Simulation summary

| compound | symmetry | system | method | computed smallest direct gap [eV] | expt. |
|---|---|---|---|---|---|
| GaAl2PAs2 | P3m1 | under biaxial strain of -1% in the (0001) plane | GW (G0W0@PBE) | 2.404 | - |
| Pb2SbBr | P3m1 | in the Pb2SbI lattice | PBEsol | 0.580 | - |
| LiCl | P63mc | - | HSE06 | 7.126 | LiCl (Fm-3m): band gap 9.4 eV |
| Ba2TiSnO6 | Pmm2 | uniaxially strained by -1.6% along [001] | r2SCAN | 2.993 | - |